We ran PBEsol on TiSiC2 (space group R3m) and found that its cell volume per atom is 12 Å^3/atom.
When CsCl-type CdLa (space group Pm-3m, cubic) (at 1 GPa) is calculated with PET-OMAD-S (machine-learned potential), the cell volume per atom is 28 Å^3/atom. When CdLa (Pm-3m) at ambient pressure is measured, the volume is 29.89 Å³/atom (diffraction).